{"compound": "HgCd₂S₂Se", "space_group": "P3m1, #156", "method": "DFT-HSE06", "theoretical E_gap [eV]": 1.15}
{"compound": "GeSi₂O₆", "space_group": "C222, #21", "method": "HSEsol", "theoretical lowest direct band-gap energy E_dir [eV]": 6.638}
{"compound": "gaspéite (nickel carbonate)", "system": "-1% axial strain in the [112̄0] direction", "method": "DFT-r2SCAN", "max. atomic spin moment m_s [μ_B]": 1.679, "E_strain [meV atom⁻¹]": 0.764, "applied uniaxial stress (σ > 0 for tension) [GPa]": -2.482, "expt.": "NiCO3 (R-3c): ordered moment 1.9 μB (for Ni, at 4.5 K, by neutron diffraction, on a powder)"}
{"compound": "Sn₄ZrSe₁₀", "space_group": "P3̄m1, #164", "method": "DFT-PBE", "remark": "doubtful: it includes the strain energy of another functional's geometry", "heat of formation [eV/atom]": -0.50}
{"compound": "ZrSnPt2S8", "space_group": "C2/m", "method": "DFT-PBEsol", "remark": "doubtful: it includes the strain energy of another functional's geometry", "heat of formation [eV/atom]": -0.69}
{"compound": "BaRh2", "space_group": "Fd-3m", "method": "DFT-PBE", "DOS near E_F (about ±0.2 eV) [states/eV per atom]": 1.344, "polycrystalline shear modulus in the Voigt-Reuss-Hill approximation [GPa]": 31.99, "Hill-averaged Young's modulus [GPa]": 86.45, "C11 [GPa]": 135.7, "C12 [GPa]": 77.34, "C44 [GPa]": 34.02}
{"compound": "TaSi3C4", "space_group": "P3m1", "method": "DFT-PBEsol", "cell volume per atom [Å³/atom]": 11.3}
{"compound": "SnSi₃Ge₄", "space_group": "P4̄3m, #215", "method": "MACE-MPA-0 (machine-learned potential)", "remark": "without LO-TO splitting", "ω_max(Γ) [cm^-1]": 300}
{"compound": "δ-tungsten mononitride", "system": "under biaxial strain of +3% in the (0001) plane", "method": "CHGNet 0.3.0 (machine-learned potential)", "E_strain [meV atom⁻¹]": 18.61, "average in-plane stress (σ_xx + σ_yy)/2 (tensile > 0) [GPa]": 9.301}
{"compound": "RuNiAl₂", "space_group": "P4/mmm, #123", "system": "+0.8% axial strain in the [001] direction", "method": "PW91", "DOS near E_F (about ±0.2 eV) [states/eV per atom]": 0.368, "mean Fermi velocity ⟨v_F⟩ [10⁵ m/s]": 5.167, "E_strain [meV atom⁻¹]": 0.664, "applied uniaxial stress (σ > 0 for tension) [GPa]": 1.997}
{"compound": "Sr₂MgReO₆", "space_group": "Fm3̄m, #225", "method": "DFT-PBE", "DOS near E_F (about ±0.2 eV) [states/eV per atom]": 0.374, "spin polarization near E_F [%]": 75.20, "max. atomic spin moment m_s [μ_B]": 0.418}
{"compound": "Ba₄CaO₅", "space_group": "I4/mmm, #139", "system": "under biaxial strain of +1.6% in the (100) plane", "method": "PET-OMat-S+D3(BJ) (machine-learned potential)", "cell volume per atom [Å³/atom]": 20.7}